Calculated properties

We ran optB86b-vdW on zircon-type YAsO4 (I41/amd) and found that its lattice constant a is 7.073 Å and its lattice constant c is 6.319 Å. When YAsO4 (I41/amd) is measured, a = 7.039, c = 6.272 Å (chernovite, single crystal). When B1 RbI is calculated with DFT (PBEsol), the lattice constant a is 7.293 Å. In experiments on RbI (Fm-3m), a = 7.342 Å (NaCl structure, 300 K). When δ-AuSn is calculated with vdW-DF3-opt2, the lattice constant a is 4.369 Å and the lattice constant c is 5.636 Å. In experiments on AuSn (P63/mmc), a = 4.323, c = 5.517 Å (δ). We ran HSE06 hybrid DFT on inverse Heusler Fe₂CoSi (#216) and found that its lattice constant a is 5.718 Å. Experiment gives it a = 5.64 Å (polycrystal, 295 K, powder X-ray diffraction). When zincblende ZnS (#216) is calculated with HSE06 hybrid DFT, the lattice constant a is 5.427 Å. Experiment gives it a = 5.42 Å (zinc blende, 300 K). We ran r2SCAN meta-GGA on CsCl-type TmCd (#221) and found that its lattice constant a is 3.669 Å. When TmCd (Pm-3m) is measured, a = 3.66 Å. We ran r²SCAN0 on tetragonal CsAuI₃ perovskite (#139) and found that its lattice constant a is 8.398 Å and its lattice constant c is 12.274 Å. In experiments on CsAuI3 (I4/mmm), a = 8.285, c = 12.085 Å (tetragonal distorted perovskite, single crystal, 298 K, single-crystal X-ray diffraction). When perovskite RbCoF₃ is calculated with r²SCAN+U, the lattice constant a is 4.123 Å. Experimentally, it has a = 4.141 Å.